| crystal | symmetry | system | functional | remark | result | experimental value |
|---|---|---|---|---|---|---|
| ordered Ta1.5Nb1.5VN4 | No. 156 | -2.4% (0001) biaxial strain, out-of-plane dimension fixed | PBEsol | - | density of states within about 0.4 eV of the Fermi level 0.116 states/eV per atom; energy relative to the unstrained cell 32.94 meV/atom; mean in-plane stress, positive in tension -22.52 GPa | - |
| CuPAsI | No. 25 | - | HSEsol | - | calculated band gap 0.00 eV | - |
| cubic pyrochlore Re2Cd2O7 | - | - | SevenNet-l3i5 (machine-learned potential) | - | formation energy -1.32 eV/atom | - |
| MnSrSbF | No. 129 | - | HSEsol | - | calculated band gap 1.61 eV | - |
| W3Ag | P2/m | - | PBE | - | shortest distance from Ag to its first shell of neighbours 2.701 Å; longest distance from Ag to its first shell of neighbours 3.257 Å | - |
| hexagonal BN | - | - | LDA | - | volume 8.7 Å³/atom | volume = 9.04 Å³/atom (diffraction) |
| Mg6S4TeSe | No. 143 | biaxially strained by -2.4% in the (0001) plane | PET-OMat-S (machine-learned potential) | - | volume 24.7 Å³/atom | - |
| Zr2BiKSe6 | No. 123 | - | MACE-MPA-0 (machine-learned potential) | - | lowest optical phonon at the zone centre (negative if imaginary) -75.73 cm⁻¹ | - |
| BiHfSrKO6 | No. 216 | biaxially strained by +1.5% in the (111) plane | PET-OMat-S+D3(BJ) (machine-learned potential) | - | energy relative to the unstrained cell 5.034 meV/atom; mean in-plane stress, positive in tension 3.685 GPa | - |
| HfSnPb2O6 | No. 160 | uniaxial [11-20] strain of -4.5% | PBEsol | doubtful | hole mass (harmonic mean over directions) 0.951 m_e | - |
| ordered VSe1.5S0.5 | - | two-dimensional (2D) nanosheet | PW91 | - | density of states within about 0.2 eV of the Fermi level 0.654 states/eV per atom; spin polarisation near the Fermi level -16.57 %; largest spin moment on one atom 0.564 μB | - |
| ordered MgGe0.5Si0.5N2 | No. 7 | - | PBE | - | hole mass (harmonic mean over directions) 1.579 m_e | - |
| MnTiSr2O6 | No. 123 | uniaxial [100] strain of -1% | LDA | not the ground state | volume 11.0 Å³/atom | - |
| NiCrY2O6 | No. 14 | - | PBE+U | - | net magnetic moment 0.40 μB/atom | - |
| MoSeTe | No. 164 | - | MACE-MPA-0 (machine-learned potential) | doubtful: it includes the strain energy of another functional's geometry | energy relative to the P-6m2 order with 0% unlike pairs 2.611 meV/atom | - |
| Sn8AgAu | No. 21 | biaxially strained by +1.5% in the (001) plane | PBEsol | doubtful | density of states within about 0.2 eV of the Fermi level 0.483 states/eV per atom; energy relative to the unstrained cell 2.619 meV/atom | - |
| AlInS3 | No. 8 | - | CHGNet 0.3.0+D3(BJ) (machine-learned potential) | - | volume 20.3 Å³/atom | - |
| AgScTe2 | P-4m2 | at 1 GPa | PBE | - | volume 33.7 Å³/atom | - |
| TiFe2BaO6 | No. 146 | - | SCAN | doubtful: it includes the strain energy of another functional's geometry | formation energy -2.46 eV/atom | - |
| PtAgCuAl | Pmmm | - | WC | - | density of states within about 0.2 eV of the Fermi level 0.383 states/eV per atom; mean Fermi velocity 6.968 10⁵ m/s | - |
| rock-salt PbTe | Fm-3m | +1.2% uniaxial strain along [001] | r2SCAN | - | volume 35.1 Å³/atom | unstrained PbTe (Fm-3m): volume = 33.60 Å³/atom (diffraction) |
| ordered In0.5Ga0.25Al0.25Sb | No. 160 | - | AM05 | - | calculated band gap 0.00 eV | - |
| In8IrLa2 | No. 123 | biaxially strained by +2.4% in the (001) plane | PBEsol | - | volume 25.0 Å³/atom | unstrained In8IrLa2 (P4/mmm): volume = 24.79 Å³/atom (293 K, diffraction) |
| VScCa2O6 | No. 87 | biaxially strained by -2% in the (001) plane | LDA | doubtful | hole mass (harmonic mean over directions) 0.657 m_e | - |